{"formula": "Pt3Pd2", "sg": "I4/mmm", "xc": "r2SCAN+SOC", "V/N [Å3/atom]": 15.1}
{"formula": "post-perovskite MgGeO3", "sg": "Cmcm", "experiment": "MgGeO3 (C2/c): volume 10.88 Å³/atom (293 K, diffraction)", "xc": "vdW-DF2", "V/N [Å3/atom]": 9.9}
{"formula": "tetragonal PdRh2Si2", "sg": "P4/mbm", "xc": "r²SCAN", "V/N [Å3/atom]": 13.4}
{"formula": "beta-plutonium sesquioxide", "experiment": "volume 15.10 Å³/atom (diffraction)", "xc": "MACE-MPA-0 (machine-learned potential)", "V/N [Å3/atom]": 14.8}
{"formula": "DyAg2In", "sg": "Fm-3m", "experiment": "volume 20.62 Å³/atom (diffraction)", "xc": "rMS-RPBEl", "V/N [Å3/atom]": 21.4}
{"formula": "cubic Pb3Se4Zn", "sg": "Pm-3m", "xc": "r2SCAN+SOC", "V/N [Å3/atom]": 27.0}
{"formula": "ZnCd4Se2S3", "sg": "C2", "xc": "PET-MAD-S 1.6 (machine-learned potential)", "V/N [Å3/atom]": 25.4}
{"formula": "tetragonal In2LaMgZn", "sg": "I-4m2", "xc": "GGA-PBEsol", "V/N [Å3/atom]": 24.0}
{"formula": "Mn4CuAl5", "sg": "P4/mmm", "xc": "r²SCAN", "V/N [Å3/atom]": 13.3}
{"formula": "trigonal MgO6Sc2Sn", "sg": "P-3m1", "xc": "r²SCAN", "V/N [Å3/atom]": 12.3}
{"formula": "cubic Pb3Si4Zn5", "sg": "P-43m", "xc": "TM", "V/N [Å3/atom]": 21.1}
{"formula": "Zn3Se2Te", "sg": "P31m", "xc": "MACE-MPA-0 (machine-learned potential)", "V/N [Å3/atom]": 25.7}
{"formula": "FrRbK2Br4", "sg": "P2/m", "xc": "HSE", "V/N [Å3/atom]": 42.2}
{"formula": "tetragonal Ga6Sn", "sg": "P4/nbm", "xc": "MACE-MPA-0 (machine-learned potential)", "V/N [Å3/atom]": 20.5}
{"formula": "monoclinic Co2Cu2Ni", "sg": "C2/m", "xc": "HSE", "remark": "doubtful: it relaxed to a cell whose proportions differ from the given one's by over 8%", "V/N [Å3/atom]": 12.2}
{"formula": "orthorhombic InNY2", "sg": "Cmcm", "xc": "GGA-PBEsol", "V/N [Å3/atom]": 19.8}